Calculated properties

InGa2AlO6 (space group R3), +2.25% shear strain between [0001] and [11-20] / SCAN / computed band gap E_g 3.27 eV
Cr2FeRuN (space group P4/mmm) / optB88-vdW / computed band gap E_g 0.00 eV
MgGeO3 ilmenite, +0.75% uniaxial strain along [11-20] / HSE06@PBE / computed band gap E_g 6.00 eV [expt.: unstrained MgGeO3 (Pbca): optical gap 5.68 eV (polycrystal, 295 K, diffuse reflectance)]
Ga4P3As (space group P-4m2) / HSE06@PBE / computed band gap E_g 2.01 eV [expt.: GaP0.75As0.25 (alloy, F-43m): band gap 2.12 eV (300 K, indirect, single-crystal epitaxial film, optical measurement)]
hexagonal LiO (space group P63/mmc), -0.75% biaxial strain in the (0001) plane / PBEsol / computed band gap E_g 2.08 eV [expt.: unstrained LiO (P63/mmc): optical gap 3.0 eV (powder, 295 K, UV/Vis diffuse reflectance)]
Ge3Si (space group P3m1), +2.25% shear strain between [0001] and [11-20] / HSE06 / computed band gap E_g 0.53 eV
OsRuAs4 (space group P2/m), +1.5% uniaxial strain along [001] / HSE06 (remark: doubtful: the step to a band edge, which was taken from another method's bands, may not hold here) / computed band gap E_g 1.13 eV
HfMoO5 (space group Pm) / HSE06@PBE / computed band gap E_g 2.33 eV